Calculations on AlBAs2 [R3m] (+3% uniaxial strain along [0001], other dimensions held) with PET-OMAD-S (machine-learned potential) (remark: without LO-TO splitting) yield a top optical phonon of 589 cm-1.
Calculations on La2YAlO6 [R-3] with SevenNet-0+D3(BJ) (machine-learned potential) (remark: without LO-TO splitting) yield a top optical phonon of 675 cm-1.
Calculations on CsKCrF6 [F-43m] with CHGNet 0.3.0 (machine-learned potential) (remark: without LO-TO splitting) yield a top optical phonon of 470 cm-1.
Calculations on CdZnSe2 [P3m1] (+1% biaxial strain in the (0001) plane, other dimensions held) with WC (remark: without LO-TO splitting) yield a top optical phonon of 207 cm-1.
With DFT (LDA), we obtain for MgGeCSe [R3m] (remark: without LO-TO splitting) a top optical phonon of 782 cm-1.
With DFT-PBE, we obtain for SrO2 (strontium peroxide) [I4/mmm] (remark: without LO-TO splitting) a top optical phonon of 889 cm-1. In experiments on SrO2 (I4/mmm), the highest zone-centre phonon is 865 cm⁻¹ (powder, Raman).
With rigid-ion Morse (force field), we obtain for Sr2TiSnO6 [I4/m] (+1.6% uniaxial strain along [100], other dimensions held) (remark: doubtful: this method may have relaxed the cell to another structure than the given one; without LO-TO splitting) a top optical phonon of 851 cm-1.
Calculations on CsLuF4 [R-3m] with DFT-PBEsol (remark: without LO-TO splitting) yield a top optical phonon of 479 cm-1.
With DFT-PBEsol, we obtain for 2H-copper indium oxide (-1% biaxial strain in the (0001) plane) (remark: without LO-TO splitting) a top optical phonon of 716 cm-1. When unstrained CuInO2 (3-layer polytype, R-3m) is measured, the highest zone-centre phonon is 678 cm⁻¹ (powder, Raman).
Calculations on SnGeC14 [P-42m] with PET-OMat-S (machine-learned potential) (remark: without LO-TO splitting) yield a top optical phonon of 1163 cm-1.
Calculations on pretulite (scandium phosphate) (+2% biaxial strain in the (001) plane, other dimensions held) with DFT-PBE (remark: without LO-TO splitting) yield a top optical phonon of 1005 cm-1.
Calculations on a two-dimensional crystal of Ca2CuO2Br2 (+1.6% biaxial strain in its plane) with DFT-PBEsol (remark: without LO-TO splitting) yield a top optical phonon of 575 cm-1.